Computed values

Crystal & Symmetry & Case & Theory & Atomic volume [Å³ per atom] & lab value \\
\hline
VB$_{3}$ & R-3m & - & PET-MAD-S 1.6 (machine-learned potential) & 8.4 & - \\
beta-Sn & I41/amd & +1% uniaxial strain along [001] & LDA & 26.2 & unstrained Sn (I41/amd): volume = 27.06 Å³/atom (298 K, diffraction) \\
Cu2BeSiS3Se & Cm & - & r²SCAN & 17.3 & - \\
1T-palladium ditelluride & - & -0.75% uniaxial strain along [0001] & LDA & 23.3 & unstrained PdTe2 (P-3m1): volume = 23.90 Å³/atom (113 K, diffraction) \\
Zn$_{4}$Cd$_{2}$SeTe$_{5}$ & P3m1 & - & PBEsol & 28.9 & - \\
CaHN & Pnma & - & PBEsol & 11.0 & - \\
CdMgSSe & Pmm2 & at 1.5 GPa & AM05 & 24.8 & - \\
AlHg$_{2}$CuS$_{4}$ & I-4 & - & PET-OMAD-S (machine-learned potential) & 21.3 & - \\